CaNiGe₂(131) [Cmcm], spin-unpolarized / r²SCAN / work function 4.0 eV
Ti₆C₃N₂H [C2/m] / r²SCAN / volume 10 Å³/atom
Ta2Ni3 [P4/nmm], (110) surface / r²SCAN (remark: on (110), next to Ta) / E_FS(CH₄ dissociation, adjacent fragments, r²SCAN) -1.14 eV
Na₂AgAs₂ [C2/m] / r²SCAN / incompressibility 41 GPa
α-strontium metasilicate(101̄) / HSE06, as a correction to r2SCAN / ionization energy I from DFT-HSE06 8.00 eV / HSE06 electron affinity 1.58 eV
Mg₃ZnSe₄ [P4̄3m], Seᵢ / the study of a defect in DD-RSH-CAM (with r2SCAN+rVV10's lattice and size correction) / donor level below the CBM (DD-RSH-CAM) 3.16 eV / defect acceptor ionization energy E_A − E_V from DD-RSH-CAM 3.26 eV / distance of the deepest charge transition level from the closer band edge, calculated with DD-RSH-CAM 0.94 eV
Ba₃Bi₂O [Cmcm] / r2SCAN+rVV10 / crystal elongation from the Wulff construction 1.05 / Wulff shape flatness 1.231 / area fraction of the dominant facet family in the Wulff shape 26 % / ⟨γ⟩_Wulff 0.55 J m-2 / energy of formation for a particle 5 nanometres in size -1.505 eV/atom / equilibrium morphology sphericity 0.95
Na2OsO5 [P21/c] / r²SCAN / net magnetization 0.0 μB per atom
RbAgHfTe₃ [P2₁/m] / r²SCAN / shear modulus of elasticity 10 GPa / modulus of elasticity 26 GPa
ScHf₅N₄ [C2/m] / r2SCAN+rVV10 / net magnetization 0.0 μB per atom
Hf₂NiP(101̄) [P2₁/m] / RPBE / energy of oxygen adsorption with the revised Perdew–Burke–Ernzerhof (RPBE) functional -1.73 eV / energy of nitrogen adsorption with the revised Perdew–Burke–Ernzerhof (RPBE) functional -1.78 eV / RPBE adsorption energy difference E_ads(N) − E_ads(O) -0.05 eV
Gd₃LuTa₁₂O₃₆(100) [Cm] / r²SCAN / specific surface energy 1.2 J m-2
CdZn₃Se₄ [P4̄3m] / a fit to the RPA's screening (on r2SCAN's bands) / screening parameter 1.21 Å⁻¹
Ag2CdSiSeS3 [Cm] / HSE06 / computed smallest direct gap 1.99 eV / computed electronic band gap E_g with SOC included 1.84 eV / mass density 4.74 g/cm3 / energy above the convex hull of competing phases 28 meV per atom
Ga2SbP [I-42d] / r2SCAN with spin-orbit coupling / split-off energy Δ_0 at the VBM in r²SCAN 0.401 eV / VB-edge spin splitting Δ_v from r2SCAN 0.000 meV / linear spin-splitting coefficient at the valence band maximum (r2SCAN) 0.18 eV Å / Rashba contribution to the spin texture at the valence band edge (r2SCAN) 0.00 % / r2SCAN share of the spin texture along one axis near the VBM 50 %
BaCuScS3 [Cmcm] / r²SCAN / volume 21 Å³/atom
KY₂CuS₄ [Cmcm] / HSE06 / computed smallest direct gap 2.05 eV / computed electronic band gap E_g with SOC included 1.89 eV
Ba₂MnGe₂O₇ [P4̄2₁m] / r2SCAN+U / maximum local magnetic moment 4.07 μB / magnetization 0.00 T / E(lowest non-FM order) − E(FM) -2 meV per magnetic atom
La₅Mo₂O₁₂ [C2/m] / r²SCAN / crystal elongation from the Wulff construction 1.29 / Wulff shape flatness 1.22 / area fraction of the dominant facet family in the Wulff shape 56 % / ⟨γ⟩_Wulff 0.896 J m-2 / energy of formation for a particle 5 nanometres in size -3.146 eV/atom / equilibrium morphology sphericity 0.88
Ge₄TeSe₃ [Pmn2₁] / G₀W₀@r2SCAN (with r2SCAN's spin-orbit coupling added) / computed direct QP gap (G₀W₀+SOC) 0.87 eV / smallest vertical gap minus band gap by single-shot GW including spin-orbit effects 0.09 eV
KAg₄Te₃ [P4/mmm] / r²SCAN / incompressibility 31 GPa
K3Au4 [Cmcm], (021) surface / r²SCAN / specific surface energy 0.3 J m-2
FeCoB₂(210) [P2₁/m], slab: large / r²SCAN / r²SCAN adsorption energy of F -0.823 eV
ZrGeTe₃ [Pnma] / HSE06 / computed smallest direct gap 0.41 eV / computed electronic band gap E_g with SOC included 0.26 eV
Zr₇Co₃ [P6₃mc] / r²SCAN / mass density 7.05 g/cm3 / energy above the convex hull of competing phases 29 meV per atom / E_coh 5.56 eV/atom / density of states at the Fermi level 0.87 per eV per atom
beta-DyAl₃ / r²SCAN / incompressibility 82 GPa
CaNb₄O₁₁ [P6₃22] / a hybrid's calculation of manganese's light (HSE06 ΔSCF on r2SCAN+U's structure, scaled to measurement) / photon energy of Mn(II) emission 1.866 eV
KAgIn [P2₁/m] / r²SCAN / heat of formation -0.1 eV/atom
BiScSe₃ [P2₁/m] / r2SCANh / net magnetization 0.0 μB per atom
aluminium sulphide [Cc] / r²SCAN / incompressibility 39 GPa
Ruddlesden-Popper Ba₂ZrO₄, Coᵢ / r²SCAN / binding energy of a single interstitial Co atom -3.93 eV / volume change on inserting one Co atom 10.7 Å³ / total magnetic moment of the cell with one extra Co atom relative to the pristine cell 1 μB
YBi₂O₄Br [P4/mmm] / DD-r2SCANH with spin-orbit coupling / computed band-gap energy 2.6 eV